## LiCa₃Al₆O₁₂ (Cmm2)
DFT (r2SCAN) results
K0: 45 GPa

## Al₂SiO₅ (I4₁/amd)
DFT (PBEsol) results
K0: 211 GPa
experiment: Al2SiO5 (sillimanite, Pnma): bulk modulus 170.8 GPa (298 K, adiabatic, isotropic average)

## TbMo5ReSe2S6 (P1)
DFT (r2SCAN) results
K0: 84 GPa

## Zr₃O₂ (R-3c)
DFT (r2SCAN) results
K0: 189 GPa

## Sr₃SnS₄ (I-43m)
DFT (r2SCAN) results
K0: 45 GPa

## Mo₇N₆ (R-3m)
DFT (r2SCAN) results
K0: 358 GPa

## MgBe₃B₂N₂ (R3m)
DFT (r2SCAN) results
K0: 180 GPa

## AlSi3C3N (P3m1)
DFT (r2SCAN) results
K0: 222 GPa

## Ca₄Sc₃N₅ (Immm)
DFT (r2SCAN) results
K0: 73 GPa

## cadmium metatantalate (Pnma)
DFT (r2SCAN) results
K0: 136 GPa

## CaTa2S4 (Pnnm)
DFT (r2SCAN) results
K0: 86 GPa

## Si₂BAsO₈ (P-4)
DFT (r2SCAN) results
K0: 39 GPa

## NbRuB₂ (Pmc2₁)
DFT (PBEsol) results
K0: 285 GPa

## V₁₅F₃₂ (P-1)
DFT (r2SCAN) results
K0: 108 GPa

## Sc₃Ga₅ (Pnma)
DFT (r2SCAN) results
K0: 87 GPa

## K₂LiCoH₆ (P-3m1)
r²SCAN+rVV10 results
K0: 21 GPa

## LiMnF₃ (P3c1)
r²SCAN+U results
K0: 47 GPa

## Fe₈Al₁₈Si₅ (R-3)
DFT (r2SCAN) results
K0: 143 GPa

## OsBe (P-6m2)
DFT (r2SCAN) results
K0: 260 GPa

## L12 TiZn3 (Pm-3m)
DFT (r2SCAN) results
K0: 112 GPa

## Mg₁₂Ti₃CO₁₃N (P3m1)
DFT (r2SCAN) results
K0: 179 GPa

## Zr9S (Fddd)
DFT (r2SCAN) results
K0: 98 GPa

## PtTl₂ (Fm-3m)
DFT (r2SCAN) results
K0: 70 GPa

## CsRbKSb (F-43m)
r²SCAN+rVV10 results
K0: 15 GPa

## Cs₂Sn₂S₃ (I2₁3)
DFT (r2SCAN) results
K0: 12 GPa

## NaCl-type lanthanum monoxide
DFT (r2SCAN) results
K0: 135 GPa

## quartz-type boron phosphate (P3₁21)
r²SCAN+rVV10 results
K0: 101 GPa
experiment: BPO4 (I-4): bulk modulus 56 GPa (powder, high-pressure X-ray diffraction)

## pyrite-type manganese diselenide (Pa-3)
DFT (r2SCAN) results
K0: 56 GPa
experiment: bulk modulus 56.1 GPa (powder, synchrotron X-ray diffraction in a diamond-anvil cell)

## Na₂CuTiO₄ (P-1)
r²SCAN+U results
K0: 104 GPa

## HfZrCu (I4mm)
DFT (r2SCAN) results
K0: 120 GPa

## Gd₅Ru₂O₁₂ (C2/m)
DFT (r2SCAN) results
K0: 162 GPa

## MoRe₂B₆ (R-3m)
DFT (r2SCAN) results
K0: 338 GPa